At the vdW-DF-cx level, copper(II) aluminate spinel shows a site-resolved spin magnetic moment of Cu of 0.62 Bohr magnetons.

Experiment gives BaMgF4 (Cmc21) a bulk modulus of 60.65 GPa (orthorhombic, 293 K, adiabatic, Hill average of measured single-crystal constants, ultrasonic pulse). According to PBEsol, BaMgF4 [Cmc21] has a bulk modulus K of 61 GPa.

At the PBE0 level, scheelite-type europium(II) tungstate shows a mean atomic volume of 14.8 A^3/atom.

When RbCoF3 (Pm-3m) is measured, a = 4.141 Å (cubic perovskite, 298 K). According to vdW-DF2, RbCoF3 [Pm-3m] has a cell parameter a of 4.223 angstrom.

According to revTPSS, rutile nickelous fluoride [P4_2/mnm, No. 136] (remark: in its own antiferromagnetic order) has a magnetic moment per atom of 0.00 Bohr magnetons per atom.

At the BLYP level, ferroelectric sodium nitrite shows an isotropic modulus of rigidity of 11.2 GPa, a Young's modulus (isotropic average) of 28.8 GPa, an effective isotropic Poisson ratio of 0.290, an elastic tensor component C11 of 27.7 GPa, an elastic tensor component C12 of 13.7 GPa and an elastic tensor component C13 of 12.1 GPa.

In experiments on ZnSb2O6 (P42/mnm), the volume is 11.19 Å³/atom (diffraction). At the r²SCAN level, ordoñezite (zinc antimonate) shows a mean atomic volume of 11.4 A^3/atom.

At the vdW-DF3-opt2 level, LiCrGe2O6 [P2_1/c, No. 14] shows a bulk modulus K of 107 GPa.